{"compound": "Al3In2As3Sb2", "space_group": "Cm", "method": "r2SCAN0", "calculated band gap [eV]": 2.4}
{"compound": "GeO2", "space_group": "I41/amd", "system": "(001) surface, 13.7 Å film", "method": "DFT-PBE", "calculated band gap [eV]": 0.0, "experiment": "bulk GeO2 (rutile, P42/mnm): optical gap 5.35 eV (direct-allowed transition)"}
{"compound": "CsCl-type PdMg", "space_group": "Pm-3m", "system": "(110)-oriented surface, film 9.0 angstroms in thickness", "method": "LDA (VWN)", "calculated band gap [eV]": 0.0}
{"compound": "hexagonal W2GeSi", "space_group": "P-6m2", "method": "AM05", "calculated band gap [eV]": 0.0}
{"compound": "L10 MnGa", "space_group": "P4/mmm", "system": "(110) surface, 3.8 Å film", "method": "DFT (LDA)", "calculated band gap [eV]": 0.0}
{"compound": "β-Li3PO4", "space_group": "Pmn2_1", "method": "r2SCAN0", "calculated band gap [eV]": 9.1, "experiment": "Li3PO4 (Pnma): optical gap 8.37 eV (single crystal, 78 K, optical absorption edge at K = 100 cm-1)"}
{"compound": "HfO2", "space_group": "Pca21", "system": "(100) surface, 5.2 Å film", "method": "HSE06@PBE", "calculated band gap [eV]": 5.9, "experiment": "HfO2 (phase not stated): band gap 6.0 eV (gate dielectric)"}
{"compound": "orthorhombic Al2CrMnO4Cl4", "space_group": "Fmm2", "method": "DFT-HSE06", "calculated band gap [eV]": 1.8}
{"compound": "monoclinic WZnO4", "system": "(001)-oriented surface, film 10.0 angstroms in thickness", "method": "HSE06@PBE", "calculated band gap [eV]": 5.2}
{"compound": "trigonal Cd2SeTe", "space_group": "P3m1", "method": "DFT-PBEsol", "remark": "doubtful: the gap is so narrow that the bands may be crossed or inverted", "calculated band gap [eV]": 0.1}
{"compound": "orthorhombic LiNa2N3O6", "space_group": "Imm2", "system": "(010)-oriented surface, film 10.3 angstroms in thickness", "method": "HSE06@PBE", "calculated band gap [eV]": 4.3}
{"compound": "cubic MoNb", "space_group": "Pm-3m", "system": "(110)-oriented surface, film 11.4 angstroms in thickness", "method": "RPBE", "calculated band gap [eV]": 0.0}
{"compound": "cubic SrF2", "system": "(110)-oriented surface, film 4.1 angstroms in thickness", "method": "HSE06@PBE", "calculated band gap [eV]": 7.9}
{"compound": "orthorhombic Sn2SiGe", "space_group": "Imm2", "system": "(110)-oriented surface, 4.1 Å film with H-terminated surfaces", "method": "WC", "calculated band gap [eV]": 2.4}
{"compound": "trigonal HfSSe", "space_group": "P-3m1", "system": "nanosheet, 4 ML", "method": "PBE0@PBE", "calculated band gap [eV]": 2.0}
{"compound": "tetragonal SnSiO4", "space_group": "P-42_1m", "system": "(100)-oriented surface, film 11.3 angstroms in thickness", "method": "DFT-PBE", "calculated band gap [eV]": 1.9}
{"compound": "trigonal Au3LiRb2", "space_group": "P-3m1", "method": "HSEsol", "calculated band gap [eV]": 0.3}
{"compound": "VTeSe", "space_group": "P3m1", "method": "PBE+D3(BJ)", "calculated band gap [eV]": 0.0}
{"compound": "hexagonal Pd6GeSi2", "space_group": "P-62m", "system": "(10-10)-oriented surface, film 22.7 angstroms in thickness", "method": "DFT-r2SCAN", "calculated band gap [eV]": 0.0}
{"compound": "tetragonal YOI", "space_group": "P4/nmm", "method": "PBE0@PBE", "calculated band gap [eV]": 5.2}
{"compound": "RhTaO4", "space_group": "I41md", "method": "DFT-r2SCAN", "calculated band gap [eV]": 1.3}
{"compound": "β-Y2Si2O7", "space_group": "C2/m", "system": "(110) surface, 16.1 Å film", "method": "HSE06@PBE", "calculated band gap [eV]": 6.0}
{"compound": "ZrSnS4", "space_group": "Imma", "system": "(110) surface, 10.2 Å film", "method": "DFT-PBEsol", "calculated band gap [eV]": 1.1}
{"compound": "ZrSSe", "space_group": "P-3m1", "system": "sheet, 4 layers", "method": "DFT (LDA)", "calculated band gap [eV]": 0.3, "experiment": "ZrSSe (P-3m1): band gap 1.46 eV (single crystal, n-type, approximate)"}